Computed values

| Compound | Space group | System | Method | Result | experimental value |
|---|---|---|---|---|---|
| YBr$_{3}$ | R$\bar{3}$, #148 | - | r2SCAN+D4 | volume 35.3 Å³ per atom | - |
| YSc$_{6}$Rh$_{2}$ | C2/c, #15 | - | DFT (PBE) | magnetic moment 0.05 μB per atom | - |
| TaCo$_{3}$B$_{2}$ | R$\bar{3}$m, #166 | - | r2SCAN meta-GGA | magnetic moment 0.00 μB per atom | - |
| LaCoH$_{6}$ | R$\bar{3}$m, #166 | - | HSE06 hybrid DFT | computed band gap 3.17 eV | - |
| Mg2ReH6 | Fm-3m | - | r2SCAN meta-GGA | formation energy -0.16 eV per atom | - |
| LiPbF$_{3}$ | Cmcm, #63 | - | r2SCAN meta-GGA | volume 14.1 Å³ per atom | - |
| La$_{4}$Co$_{3}$Ni | Pmm2, #25 | - | DFT (PBE) | volume 22.7 Å³ per atom | - |
| RuBr$_{2}$Cl$_{6}$ | P$\bar{1}$, #2 | - | optB86b-vdW | computed band gap 0.38 eV | - |
| RbBO2 | R-3c | - | r2SCAN meta-GGA | magnetic moment 0.00 μB per atom | - |
| CaNiO$_{3}$ | P6$_{3}$/mmc, #194 | - | r2SCAN meta-GGA | density 4.47 g/cm³; energy above competing phases 52 meV/atom; cohesive energy 4.90 eV/atom | - |
| Be(BF4)F | Pnma | - | r2SCAN meta-GGA | formation energy -3.22 eV per atom | - |
| Ru$_{2}$VGa | I4/mmm, #139 | - | r2SCAN meta-GGA | ratio of the density of states at the Fermi level to its mean on the emptier side 0.090; mean density of states on the emptier side 0.59 per eV per atom | - |
| ordered IrGe$_{0.5}$Si$_{0.5}$ | P2$_{1}$/m, #11 | - | r2SCAN meta-GGA | magnetic moment 0.00 μB per atom | - |
| LiGaH$_{4}$ | Cmcm, #63 | - | r2SCAN meta-GGA | formation energy -0.15 eV per atom | - |
| cubic spinel ZnAl$_{2}$S$_{4}$ | - | - | HSE06+D3 | magnetic moment 0.00 μB per atom | - |
| CaCoGa5 | P4/mmm | - | r2SCAN meta-GGA | volume 17.1 Å³ per atom | - |
| Os$_{2}$MnGe | Fm$\bar{3}$m, #225 | - | r2SCAN meta-GGA | density 15.61 g/cm³; energy above competing phases 60 meV/atom; cohesive energy 5.86 eV/atom; states at Fermi level 0.51 per eV per atom | - |
| HfNiSi | Pnma, #62 | - | r2SCAN meta-GGA | density 10.18 g/cm³; cohesive energy 6.14 eV/atom; states at Fermi level 0.12 per eV per atom | - |
| Na$_{3}$BiO$_{4}$ | P2/c, #13 | species: O2, start: crystal | DFT (PBE) | energy to give off O2 2.01 eV per molecule; mass that the first step gives off as O2 4.7 % | - |
| B-Ta$_{2}$O$_{5}$ | - | - | G₀W₀@r2SCAN | least direct gap by G0W0 from r2SCAN 5.16 eV; excess of the least direct gap over the band gap by G0W0 from r2SCAN 0.16 eV | Ta2O5 (Amm2): band gap = 4.0 eV (powder, diffuse reflectance) |
| TiFe$_{3}$Co$_{8}$Al$_{4}$ | R$\bar{3}$m, #166 | - | r2SCAN meta-GGA | volume 11.6 Å³ per atom | - |
| CsTbZnSe$_{3}$ | Cmcm, #63 | - | HSEsol | density 5.56 g/cm³; energy above competing phases -24 meV/atom | density = 5.493 g/cm³ (orthorhombic, 153 K, X-ray density) |
| Cs3RbAl4Cl16 | P-4 | - | r2SCAN meta-GGA | density 2.41 g/cm³; energy above competing phases 21 meV/atom; cohesive energy 3.64 eV/atom | - |
| AgS$_{3}$I | Pmna, #53 | - | r2SCAN+rVV10 | shear modulus 9 GPa; Young's modulus 24 GPa | - |